Simulation summary

| Compound | Space group | Case | Functional | Remark | Result | measured |
|---|---|---|---|---|---|---|
| ZrSe3 | P21/m | sheet, 1 layer | DFT-LDA | - | calculated smallest valence-to-conduction band gap at the same k-point 0.430 eV | - |
| RhCo4 (110) | I4/m, tetragonal | 4.0 Å film | RPBE | doubtful: it includes the strain energy of another functional's geometry | E_surf 2.56 J/m^2 | - |
| MgZn3O4 | P3m1 | neutral Zn vacancy (site 1 of 3), 32-atom cell | GGA-PBE | - | average outward movement of the atoms coordinating the defect site 0.188 Å; maximum host-atom displacement 0.295 Å | - |
| Hf3Zr2C2N3 | R3m | - | MACE-MPA-0 (machine-learned potential) | - | C44 178.5 GPa; Poisson's ratio (Hill) 0.245 | - |
| Co4SbAs3S4 | R3 | - | GGA-PBE | doubtful: it includes the strain energy of another functional's geometry | ΔE_mix vs. P213 CoSbS and P213 CoAsS 18.86 meV per atom | - |
| Pd3Sb2Se2 | C2/m, monoclinic | - | r²SCAN | - | calculated bandgap 0.00 eV | - |
| ordered Sc0.8In0.2N | Immm, orthorhombic | N_i⁰ defect, 30-atom cell | GGA-PBE | - | maximum host-atom displacement 0.634 Å | - |
| α-SnO | - | Vac_Sn⁰ defect, under +0.5% of biaxial strain in the (001) plane, 32-atom cell, O-rich | PBE+D3(BJ) | - | E_f -0.51 eV | - |
| ordered HfSeTe0.75S0.25 | P3m1, trigonal | sheet, 1 layer | r²SCAN | doubtful | ionization potential (IP) 5.07 eV | - |
| orthorhombic MgSiN2 (010) | - | 9.7 Å film | PET-OMat-S+D3(BJ) (machine-learned potential) | - | E_surf 2.44 J/m^2 | - |
| Ga2AlAs2Sb | Imm2, orthorhombic | - | HSEsol | - | calculated bandgap 1.19 eV | - |
| cubic ZnSe | - | - | r²SCAN | - | calculated bandgap 1.71 eV | band gap = 2.58 eV (sphalerite, at Γ) |
| MnFe3 | C2/m, monoclinic | - | PET-OMat-S (machine-learned potential) | - | formation enthalpy 0.07 eV/atom | - |
| ThCr2Si2-type LaPd2As2 | - | - | r²SCAN | doubtful: it includes the strain energy of another functional's geometry | formation enthalpy -0.99 eV/atom | - |
| B2 AlRu | Pm-3m | - | RPBE | - | average DOS within approximately ±0.4 eV of the Fermi level 0.778 states/eV per atom | - |
| ordered ZnSe0.5Te0.25S0.25 | I-42m, tetragonal | - | DFT-LDA | - | bulk modulus B 70 GPa | - |
| LiCuO2 (100) | C2/m, monoclinic | 10.0 Å film | WC | doubtful: the gap is so narrow that the bands may be crossed or inverted | calculated smallest valence-to-conduction band gap at the same k-point 0.440 eV | - |
| Ga2AlP3 | P3m1 | neutral Al vacancy (site 1 of 2), 36-atom cell, from the pure elements | GGA-PBE | - | E_f 4.94 eV | - |
| YScNb2O8 | P2, monoclinic | - | GGA-PBEsol | - | harmonic average of the effective mass of holes over crystal directions 1.881 m0 | - |
| Nb2CS2 | - | Sb_S defect in a sheet, 12.5% Sb | DFT-LDA | - | average DOS within approximately ±0.4 eV of the Fermi level 0.296 states/eV per atom | - |
| ordered Mg0.5Zn0.5O | R3m, rhombohedral | under +0.8% of biaxial strain in the (0001) plane ({111} on the underlying cubic axes) | GGA-PBE | - | lattice parameter a 3.297 Å; lattice parameter c 15.82 Å | - |
| ordered Sn0.5Ge0.5HfO3 | - | Zr_Hf defect in a sheet, 1 in 6 | PBE0@PBE | doubtful | E_vac − E_CBM 1.97 eV | - |
| Al2NP | P3m1 | (11-20) surface, 5.2 Å film | GGA-PBE | - | ionization potential (IP) 5.35 eV | - |
| PdTiMoS6 | Cm, monoclinic | sheet, 1 layer | GGA-PBE | doubtful | work function Φ 5.67 eV | - |
| RbScO2 | R-3m, rhombohedral | - | PET-MAD-S 1.6 (machine-learned potential) | - | volume 14.7 A^3/atom | RbScO2 (P63/mmc): volume = 14.63 Å³/atom (diffraction) |
| GeSi2N4 | Cc, monoclinic | Vac_N⁰ defect (site 2 of 4), 28-atom cell, from the pure elements | GGA-PBEsol | - | E_f 4.25 eV | - |
| MgHgSeTe | P3m1 | (11-20) surface, 6.7 Å film | HSEsol | - | ionization potential (IP) 6.26 eV | - |
| MgSb2O6 | P4_2/mnm, tetragonal | - | DFT-LDA | - | calculated smallest valence-to-conduction band gap at the same k-point 1.355 eV | optical gap = 4.05 eV (the middle of three measurements from 3.86 to 4.3 eV, at an unstated temperature) |
| Sn3SSe5 | Cm, monoclinic | sheet, 2 layers | PET-OMAD-S+D3(BJ) (machine-learned potential) | - | energy of cleavage 0.62 J/m^2 | - |
| ordered W0.5Mo0.5N | R3, rhombohedral | - | PET-OMat-S (machine-learned potential) | - | formation enthalpy -0.38 eV/atom | - |
| TiZnTe4 | P2/m | - | GGA-PBEsol | - | minimum atomic pair distance r_min 2.682 Å | - |
| ordered Bi2Te1.5Se1.5 | - | sheet | HSE | - | calculated widest gap in the density of states around E_F 1.350 eV; calculated occupied-unoccupied gap 1.350 eV | - |